Computed values

Calculations on Nb3CrAl2Ge2 (P3m1) with r²SCAN (remark: not the ground state; doubtful) yield a volume of 16.8 Å³ per atom.
Calculations on FeBr2 (C2/m, #12) (fixed MnBr2 cell) with PBEsol+SOC yield a density of states within about 0.4 eV of the Fermi level of 1.062 states/eV per atom, a largest spin moment on one atom of 3.458 μB and a largest orbital moment on one atom, in size of 0.118 μB. In experiments on unstrained FeBr2 (P-3m1), the ordered moment is 4.2 μB (for Fe, 4.2 K).
Calculations on Sn5Ge4Si (Cm, #8) with BEEF-vdW yield a density of states within about 0.2 eV of the Fermi level of 0.028 states/eV per atom.
Calculations on Cu2InAlSe4 (Aem2, #39) with GGA-PBEsol yield a reflectance at 589 nm of 26.95 %, a refractive index at 589 nm of 2.861, an extinction coefficient at 589 nm of 0.871, a refractive index at 193 nm of 1.861 and an extinction coefficient at 193 nm of 2.244.
Calculations on CrAs2 (Pa-3, #205) with HSE yield a density of states within about 0.4 eV of the Fermi level of 0.595 states/eV per atom, a spin polarisation near the Fermi level of -20.58 % and a largest spin moment on one atom of 3.272 μB.
Calculations on Ni5RuAl6 (Cmmm, #65) with GGA-PBEsol yield a formation energy of -0.67 eV per atom.
Calculations on TiVSn2S8 (P-3m1) with r²SCAN+D3(BJ) yield a lattice constant a of 3.517 Å, a lattice constant c of 23.22 Å, a density of 3.957 g/cm³ and a mean distance to the nearest neighbour of 2.481 Å.
Calculations on Mn3Pd5 (P4/mmm, #123) (ferromagnetically ordered) with BEEF-vdW yield a magnetic moment of 1.71 μB per atom.
Calculations on Ti4N2O5 (I4cm, #108) (fixed Zr4N2O5 cell) with GGA-PBEsol yield a hole mass (harmonic mean over directions) of 1.719 m_e.
With HSE12s, we obtain for IrSn2 (Fm-3m, #225) (-1.5% biaxial strain parallel to (110)) a calculated band gap of 0.00 eV. As measured, unstrained IrSn2 (Fm-3m) has a band gap of 0 eV (a metal, no gap).
With rev-vdW-DF2, we obtain for GePtS3Se (Pm) (on the lattice of ZrPtS3Se) a calculated smallest direct gap of 0.799 eV.
With r²SCAN, we obtain for WTa2Mo2C5 (R3m, #160) a volume of 10.7 Å³ per atom.
With rev-vdW-DF2, we obtain for P3Se3O2 (I4/mmm, #139) a formation energy of -0.18 eV per atom.
With GGA-PBEsol, we obtain for Sc3CoAg2 (P4/mmm) (+2.25% biaxial strain in the (001) plane) a volume of 18.0 Å³ per atom.
Calculations on wurtzite-stannite Cu2CdGeS4 (Pmn2_1, #31) (-1% biaxial strain parallel to (010)) with r²SCAN yield a volume of 19.6 Å³ per atom. Measurements on unstrained Cu2CdGeS4 (Pmn21) find a volume of 19.85 Å³/atom (diffraction).
Calculations on BaMg6Ag4 (P-6m2, #187) (+6.75% shear deformation between [11-20] and [0001]) with r²SCAN yield a calculated band gap of 0.00 eV.
Calculations on Al3B4P5As2 (Imm2) (+0.75% biaxial strain in the (010) plane) with PET-OMAD-S+D3(BJ) (machine-learned potential) yield an energy relative to the unstrained cell of 1.401 meV/atom and a mean in-plane stress, positive in tension of 1.955 GPa.
With r²SCAN, we obtain for RuAsP (P2/m, #10) a formation energy of -0.53 eV per atom.
With PET-OMat-S (machine-learned potential), we obtain for InAuAs2 (C2/m, #12) (-0.8% biaxial strain parallel to (001)) a volume of 23.1 Å³ per atom.
With r²SCAN, we obtain for Hf5TaAg2 (P-4m2) (-1.2% uniaxial strain along [001]) a lattice constant a of 5.448 Å, a lattice constant c of 5.337 Å, a density of 13.51 g/cm³, a mean distance to the nearest neighbour of 2.763 Å, a shortest distance from Ta to its first shell of neighbours of 2.668 Å and a longest distance from Ta to its first shell of neighbours of 3.308 Å.
Calculations on Pb3SnCd2S6 (P-3m1, #164) with MACE-MPA-0 (machine-learned potential) yield a formation energy of -0.50 eV per atom.
With r²SCAN, we obtain for Pd7Ge2Si2 (P3m1, #156) a calculated band gap of 0.00 eV.
With MACE-MPA-0 (machine-learned potential), we obtain for Al2ZrO5 (Cmcm, #63) a lowest optical phonon at the zone centre (negative if imaginary) of -66.07 cm⁻¹.
Calculations on Fe3Sn2 (R-3m, #166) (at a pressure of 4.5 GPa) with mBEEF yield a density of states within about 0.2 eV of the Fermi level of 0.418 states/eV per atom, a spin polarisation near the Fermi level of -0.44 % and a largest spin moment on one atom of 2.332 μB. In experiments on Fe3Sn2 (rhombohedral, R-3m) at ambient pressure, the ordered moment is 2.02 μB (for Fe, 4.2 K).